First-principles data

Task: estimate the DFT (r2SCAN) result for HfWO5 (space group Pmn21) (-1.5% uniaxial strain along [100]).
Answer: mean electron effective mass 0.70 electron masses

Q: What does LAK give for BaCdC2O6 (space group R-3m, no. 166) (remark: doubtful)?
A: The mean electron effective mass is 0.71 electron masses.

Q: What does DFT (r2SCAN) give for Na3SbS4 (space group I-43m) (at 1 GPa)?
A: The mean electron effective mass is 0.86 electron masses.

Q: What does DFT (PBE) give for ScGa2AlO6 (space group Cm, no. 8)?
A: The mean electron effective mass is 0.34 electron masses.

Q: What does DFT (r2SCAN) give for anti-Ruddlesden-Popper Sr4Sb2O (space group I4/mmm)?
A: The mean electron effective mass is 0.24 electron masses.

Task: estimate the mBJ result for Zn7S4Se3 (space group R3m, no. 160).
Answer: mean electron effective mass 0.24 electron masses

Q: What does DFT (PBEsol) give for ordered Sn0.2Si0.8C (space group R3m, no. 160)?
A: The mean electron effective mass is 0.34 electron masses.

Q: What does WC give for CuGaO2 (copper gallium oxide) (space group R-3m, no. 166) (on the lattice of CuAlO2)?
A: The mean electron effective mass is 0.49 electron masses.

Q: What does PBE+D3(BJ) give for beta-LAH (+1% uniaxial strain along [001])?
A: The mean electron effective mass is 0.51 electron masses.

Experiment gives unstrained GaN (P63mc) an electron mass of 0.22 m_e (300 K, experimental literature value).
Q: What does GLLB-SC give for hexagonal gallium(III) nitride (+3% biaxial strain in the (0001) plane)?
A: The mean electron effective mass is 0.16 electron masses.

Q: What does DFT (r2SCAN) give for YLu2ScO6 (space group R3, no. 146)?
A: The mean electron effective mass is 0.54 electron masses.

Task: estimate the DFT-LDA result for MoTe4Br (space group P-1) (remark: doubtful).
Answer: mean electron effective mass 0.47 electron masses